{"formula": "W2CO", "sg": "No. 9", "case": "2 GPa", "xc": "DFT (r2SCAN)", "average DOS within approximately ±0.4 eV of the Fermi level [states/eV per atom]": 0.352}
{"formula": "HfTiZr2O8", "sg": "I-42m", "case": "+2% biaxial strain in the (100) plane", "xc": "DFT (PBEsol)", "electron effective mass [m_0]": 2.92}
{"formula": "Sn2CSi", "sg": "P3m1", "case": "+1.2% uniaxial strain along [0001]", "xc": "DFT (PBE)", "average DOS within approximately ±0.2 eV of the Fermi level [states/eV per atom]": 0.178, "mean Fermi velocity ⟨vF⟩ [10⁵ m/s]": 3.695, "strain energy per atom [meV atom⁻¹]": 1.401, "uniaxial stress σ (positive in tension) [GPa]": 1.788}
{"formula": "ZrPb", "sg": "Pm-3m", "case": "on the lattice of LiPb", "xc": "DFT (PBEsol)", "remark": "without LO-TO splitting", "highest phonon wavenumber at q = 0 (without LO–TO splitting) [cm⁻¹]": 168}
{"formula": "rock-salt BaSe", "sg": "Fm-3m", "case": "at 1.5 GPa", "xc": "PBE+D3(BJ)", "atomic volume [Å³/atom]": 34.5, "measured": "BaSe (Fm-3m) at ambient pressure: volume = 35.94 Å³/atom (diffraction)"}
{"formula": "Pb2ZrTiO6 (PZT 50/50)", "sg": "No. 107", "xc": "SevenNet-0 (machine-learned potential)", "formation enthalpy [eV atom⁻¹]": -2.40}
{"formula": "WTi3O8", "sg": "C222", "xc": "DFT-LDA", "maximum spin magnetic moment on a single atom [Bohr magnetons]": 0.333}
{"formula": "ordered SnSe0.5Te0.5", "sg": "No. 166", "xc": "PET-MAD-S 1.6 (machine-learned potential)", "remark": "without LO-TO splitting", "highest phonon wavenumber at q = 0 (without LO–TO splitting) [cm⁻¹]": 125}
{"formula": "YScTa2O8", "sg": "No. 5", "case": "ε_biax = +1% in the (001) plane", "xc": "MACE-MPA-0 (machine-learned potential)", "strain energy per atom [meV atom⁻¹]": 1.547, "avg. in-plane stress (+ = tension) [GPa]": 2.011}
{"formula": "Na2CoCrO4", "sg": "No. 164", "xc": "DFT (PBE)", "net magnetic moment μ [μB per atom]": 0.38}
{"formula": "GeSe2", "sg": "Ibam", "xc": "GLLB-SC", "calculated smallest direct gap [eV]": 1.731, "measured": "GeSe2 (P21/c): band gap = 2.5 eV (crystalline)"}
{"formula": "ordered GaSe0.5S0.5", "sg": "No. 186", "case": "uniaxial strain ∥ [1-100]: +1%", "xc": "PBE+D3(BJ)", "wavenumber of the lowest-lying optical phonon at the Brillouin zone centre (negative if imaginary) [cm⁻¹]": 23.97}
{"formula": "Y2Pd2SiTe", "sg": "No. 160", "xc": "PET-OMat-S (machine-learned potential)", "second-order elastic constant C44 [GPa]": 33.56, "Poisson's ratio from the Hill-averaged bulk and shear moduli": 0.309, "aggregate compressional wave velocity VP [km/s]": 4.359, "S-wave velocity of the polycrystalline material [km/s]": 2.289, "θD^el [K]": 268.5}
{"formula": "CoNiAl2", "sg": "No. 4", "case": "3 GPa", "xc": "optB88-vdW", "average DOS within approximately ±0.2 eV of the Fermi level [states/eV per atom]": 0.735}
{"formula": "Ba2AgSb", "sg": "Fm-3m", "case": "+1.5% biaxial strain in the (001) plane", "xc": "DFT (PBEsol)", "mass density [g/cc]": 5.933, "average nearest-neighbor distance ⟨dNN⟩ [angstrom]": 3.579, "minimum first-shell distance around Sb [angstrom]": 3.579, "longest center-to-vertex distance in the Sb coordination polyhedron [angstrom]": 3.579, "strain perpendicular to the (001) plane [%]": -0.936}
{"formula": "WCrN2", "sg": "No. 156", "case": "lattice fixed to that of WMoN2", "xc": "DFT (r2SCAN)", "average DOS within approximately ±0.2 eV of the Fermi level [states/eV per atom]": 0.244, "mean Fermi velocity ⟨vF⟩ [10⁵ m/s]": 3.631, "spin polarisation near the Fermi level [%]": 38.81, "maximum spin magnetic moment on a single atom [Bohr magnetons]": 2.408}
{"formula": "MnVAs2Br2", "sg": "Pm", "xc": "DFT (r2SCAN)", "maximum spin magnetic moment on a single atom [Bohr magnetons]": 3.498}
{"formula": "GePb2C2", "sg": "No. 160", "xc": "rev-vdW-DF2", "atomic volume [Å³/atom]": 19.8}
{"formula": "KScHf2O6", "sg": "No. 12", "xc": "MACE-MPA-0 (machine-learned potential)", "atomic volume [Å³/atom]": 16.2}
{"formula": "Zn6WO8", "sg": "Fm-3m", "case": "at 6 GPa", "xc": "DFT (PBE)", "atomic volume [Å³/atom]": 10.9}
{"formula": "W2Mo2Ru3Rh", "sg": "No. 6", "case": "uniaxial strain ∥ [100]: -1.2%", "xc": "DFT (PBEsol)", "average DOS within approximately ±0.2 eV of the Fermi level [states/eV per atom]": 0.796, "strain energy per atom [meV atom⁻¹]": 2.406, "uniaxial stress σ (positive in tension) [GPa]": -4.225}
{"formula": "dhcp palladium", "case": "ε_biax = +2% in the (0001) plane", "xc": "DFT (PBE)", "remark": "without LO-TO splitting", "highest phonon wavenumber at q = 0 (without LO–TO splitting) [cm⁻¹]": 211}
{"formula": "Nb2Co3Ag", "sg": "No. 166", "xc": "optB88-vdW", "net magnetic moment μ [μB per atom]": 0.69}
{"formula": "MgIn3", "sg": "No. 139", "xc": "DFT (PBE)", "aggregate compressional wave velocity VP [km/s]": 2.803, "S-wave velocity of the polycrystalline material [km/s]": 1.126, "θD^el [K]": 129.1}
{"formula": "SnGe2Pb2", "sg": "No. 160", "xc": "DFT (PBE)", "average DOS within approximately ±0.2 eV of the Fermi level [states/eV per atom]": 0.236}
{"formula": "zinc-blende Si0.5Sn0.5", "xc": "PW91", "aggregate compressional wave velocity VP [km/s]": 5.055, "S-wave velocity of the polycrystalline material [km/s]": 2.991, "θD^el [K]": 323.5}
{"formula": "alpha-cristobalite GeO2", "sg": "P41212", "xc": "SevenNet-l3i5 (machine-learned potential)", "atomic volume [Å³/atom]": 15.8, "measured": "GeO2 (P42/mnm): volume = 9.21 Å³/atom (diffraction)"}
{"formula": "In2AgCuCl8", "sg": "No. 81", "xc": "SevenNet-l3i5 (machine-learned potential)", "remark": "doubtful: it relaxed to a cell whose proportions differ from the given one's by over 8%", "formation enthalpy [eV atom⁻¹]": -0.90}
{"formula": "VS2 (vanadium disulfide)", "case": "nanosheet, in-plane strain: -2.4%, biaxial", "xc": "hybrid DFT (HSE06)", "calculated electronic band gap [eV]": 0.00}
{"formula": "TaN (tantalum nitride)", "sg": "No. 194", "xc": "SevenNet-l3i5 (machine-learned potential)", "formation enthalpy [eV atom⁻¹]": -0.96, "measured": "TaN (phase not stated): formation enthalpy = -59 kcal/mol (298 K)"}
{"formula": "CeLaSb2Te2", "sg": "No. 99", "case": "uniaxial strain ∥ [100]: -1.5%", "xc": "DFT (PBEsol)", "net magnetic moment μ [μB per atom]": 0.10}
{"formula": "FeNiB2", "sg": "No. 31", "case": "uniaxial strain ∥ [100]: +0.75%", "xc": "DFT (PBE)", "a-axis length [angstrom]": 3.095, "cell length b [angstrom]": 5.177, "lattice constant c [angstrom]": 3.959, "mass density [g/cc]": 7.128, "average nearest-neighbor distance ⟨dNN⟩ [angstrom]": 1.969, "minimum first-shell distance around Ni [angstrom]": 2.132}